With PET-MAD-S 1.6 (machine-learned potential), we obtain for YRuRhSn in F-43m an E_f of -0.62 eV atom⁻¹.
With PET-OMat-S (machine-learned potential), we obtain for ScNiLiAl intermetallic in Imm2 an average volume per atom of 14.8 Å³/atom.
With optB88-vdW, we obtain for the (010) face of vanadium hafnium niobium carbide VHf2NbC4 in C2/m (4.7 Å film) a vacuum work function of 4.12 eV.
Calculations on the (101) surface of Fe3B2 in P4/mbm (7.5 Å film) with HSE06 (remark: doubtful: it includes the strain energy of another functional's geometry) yield a specific surface energy of 3.11 J/m².
Calculations on a neutral v_{Co} center (next to 4 Co, 2 Fe and 6 Ni) in Fe4Co3Ni3 intermetallic in Pm (40-atom cell) with r²SCAN (remark: doubtful: the cells may differ in a second way, such as a distortion that only some of them made, so their differences needn't come from the stated change) yield a density of states within about 0.4 eV of the Fermi energy of 0.751 states/eV per atom, a DOS spin polarization near EF of -65.85 %, a total spin moment ms of the cell of 73.58 μ_B and a maximum spin magnetic moment on a single atom of 3.030 μ_B.
With r²SCAN, we obtain for a W_{Hf} center (6-fold site) in hafnium germanide Hf3Ge2 in P4/mbm (1 in 18) a lattice parameter a of 7.099 Å, a lattice parameter c of 3.666 Å, a ⟨dNN⟩ (dopant site, 6-fold coordination) of 2.741 Å and a volume change per atom of -1.477 %.
Calculations on the (110) face of hafnium molybdenum oxide HfMoO4 in I4_1/amd (7.0 Å film) with N12 yield an electron affinity of 3.14 eV.
With HSE06, we obtain for a Sn_{Si} center in Mn5Si3-type Y5Si3 (1 in 12) a density of states within about 0.4 eV of the Fermi energy of 0.436 states/eV per atom.
With HSE06, we obtain for the (110) surface of MgZrZn2 in P4/mmm (4.4 Å film) a density of states within about 0.2 eV of the Fermi energy of 0.776 states/eV per atom.
Calculations on a Mg_{Ge} center in A15 Cr3Ge (1 in 8) with BEEF-vdW yield a density of states within about 0.4 eV of the Fermi energy of 0.783 states/eV per atom.
Calculations on MnRh5Se8 in I-4m2 with PBEsol yield a density of states within about 0.4 eV of the Fermi energy of 0.518 states/eV per atom, a DOS spin polarization near EF of 6.06 % and a maximum spin magnetic moment on a single atom of 3.238 μ_B.
Calculations on the beryllium cadmium zinc sulfide Be2Cd2Zn3S7 in Cm with HSE06 yield a computed widest gap in the density of states around EF of 3.249 eV and a computed gap between the highest occupied and lowest unoccupied levels of 3.249 eV.
With HSE06, we obtain for a Si_{Sb} center in platinum tin antimonide Pt5SnSb in P4/mmm (1 in 4) a density of states within about 0.4 eV of the Fermi energy of 0.261 states/eV per atom.
With PBEsol, we obtain for the iron nickel boride FeNi3B2 in Fmm2 a magnetic moment per atom of 0.30 Bohr magnetons per atom.
Calculations on a Sn_{Zr} center (3-fold site) in ZrMoCN in P3 (1 in 9) with PET-OMat-S (machine-learned potential) yield a substitutional energy of 3.28 eV.
Calculations on a Li_{Cu} center in titanium copper oxide Ti4Cu2O in Fd-3m (1 in 8) with r²SCAN yield a lattice parameter a of 11.39 Å, a ⟨dNN⟩ (dopant site, 12-fold coordination) of 2.708 Å and a volume change per atom of 0.116 %.
With r²SCAN, we obtain for a neutral H_{i} center in scandium silicide Sc3Si5 in P31m (24-atom cell, Sc-rich) a formation energy of 0.26 eV.
Calculations on the titanium molybdenum cobalt silicide Ti3MoCo2Si3 in Amm2 with PBEsol (remark: without LO-TO splitting) yield a maximum zone-center phonon frequency (no LO-TO splitting) of 461 cm^-1.
With SevenNet-0 (machine-learned potential), we obtain for the titanium nickel silicide TiNiSi in P-62m a VRH shear modulus G of 65.58 GPa, an E_VRH of 175.3 GPa, a C11 of 249.9 GPa, a C12 of 126.7 GPa, a C13 of 151.9 GPa and a C33 of 255.4 GPa.
Calculations on a neutral H_{i} center in Sc4IrNi2 intermetallic in R-3m (28-atom cell, from the pure elements) with rMS-RPBEl (remark: doubtful: it includes the strain energy of another functional's geometry) yield a formation energy of -0.42 eV.
With SevenNet-l3i5 (machine-learned potential), we obtain for the (001) face of vanadium oxide VO in P4/nmm (8.9 Å film) (remark: doubtful) a specific surface energy of 1.06 J/m².
With PBE0-1/3, we obtain for the potassium lithium arsenide KLi2As in Pmmn a computed VBM–CBM gap of 2.48 eV.
Calculations on an As_{Se} center in copper aluminum selenide CuAl2Se4 in I-42m (1 in 20) with r²SCAN yield a lattice parameter a of 5.271 Å, a lattice parameter c of 11.73 Å, a ⟨dNN⟩ (dopant site, 3-fold coordination) of 2.446 Å and a volume change per atom of -0.395 %.
Calculations on a neutral v_{Te} center (site 3 of 3) in InGa7Te3Se5 in P3m1 (48-atom cell, from the pure elements) with PET-OMAD-S+D3(BJ) (machine-learned potential) yield a formation energy of 0.37 eV.
With LDA, we obtain for the (110) surface of RbUAuSe3 in Cmcm (11.9 Å film) a density of states within about 0.2 eV of the Fermi energy of 1.468 states/eV per atom, a DOS spin polarization near EF of 100 % and a maximum spin magnetic moment on a single atom of 1.946 μ_B.
Experimentally, undoped Sr2SnO4 (Cmce) has an optical gap of 4.6 eV (roughly, at an unstated temperature, by optical absorption). With HSE06, we obtain for K substituting for Sr in Sr2SnO4 in P42/ncm (1 in 8) a computed widest gap in the density of states around EF of 4.037 eV, a computed gap between the highest occupied and lowest unoccupied levels of 0.050 eV, a total spin moment ms of the cell of 1 μ_B and a maximum spin magnetic moment on a single atom of 0.272 μ_B.
Calculations on a neutral Cu-on-Cr antisite in CrCu7 in Fm-3m (32-atom cell) with optPBE-vdW yield a density of states within about 0.4 eV of the Fermi energy of 0.368 states/eV per atom, a DOS spin polarization near EF of -4.98 %, a total spin moment ms of the cell of 11.94 μ_B and a maximum spin magnetic moment on a single atom of 3.354 μ_B.
With LDA, we obtain for the (100) face of GeSi3 in P-4m2 (13.6 Å film, hydrogen-capped) an electron affinity of 3.58 eV.
Calculations on the (001) face of hafnium cobalt silicide HfCoSi2 in Cmcm (3.9 Å film) with r²SCAN yield a computed VBM–CBM gap of 0.00 eV.
With SOGGA, we obtain for the (100) face of palladium silver fluoride PdAgF4 in C2/m (10.7 Å film) a computed VBM–CBM gap of 0.00 eV.
With PBEsol, we obtain for an In_{Hf} center in iron hafnium fluoride FeHfF6 in Fm-3m (1 in 4) a density of states within about 0.4 eV of the Fermi energy of 0.402 states/eV per atom, a DOS spin polarization near EF of -100 %, a total spin moment ms of the cell of 17 μ_B and a maximum spin magnetic moment on a single atom of 3.527 μ_B.
Calculations on NbW2Mo intermetallic in Immm with r2SCAN+SOC yield a density of states within about 0.2 eV of the Fermi energy of 0.404 states/eV per atom and an avg. Fermi velocity vF of 7.533 10⁵ m/s.